Calculated properties

According to rVV10, Y4Se3SCl4 in Fmm2 (shear strain of +1.5% between the [100] and [001] directions) has an energy difference ΔE with respect to the unstrained lattice of 0.123 meV atom⁻¹ and a shear stress component of 0.093 GPa.

According to WC, Sr4BaS5 in I4/mmm has an electron effective mass of 0.40 m_e.

At the HSE12s level, InGaN2 in R-3m shows a calculated band gap of 1.89 eV. In experiments on In0.5Ga0.5N (alloy, wurtzite, P63mc), the band gap is 1.75 eV (film, 295 K, optical absorption).

According to PBEsol, Ba2AuIn3 in Cm (+1.5% biaxial strain parallel to (001)) has a D(E) averaged from about 0.2 eV below to about 0.2 eV above EF of 0.744 states/eV per atom, an energy difference ΔE with respect to the unstrained lattice of 2.756 meV atom⁻¹ and a mean in-plane stress σ∥ (positive = tensile) of 0.956 GPa.

According to r2SCAN, Ba2Sc2O5 in C2/m has an electron effective mass of 0.95 m_e.

At the MACE-MPA-0 (machine-learned potential) level, SnAuAgIn in I-4m2 shows an elastic constant C11 of 72.16 GPa, an elastic constant C12 of 63.96 GPa, an elastic constant C13 of 54.93 GPa, an elastic constant C33 of 73.27 GPa and an elastic constant C44 of -7.84 GPa.

According to PBEsol, AuCu5 in P-62m has a lowest ω_opt(Γ) (< 0 if imaginary) of 96.37 cm-1.

According to r2SCAN, H2Sn2SOI2 in Cm has a direction-averaged hole mass mh (harmonic mean) of 0.969 m_e.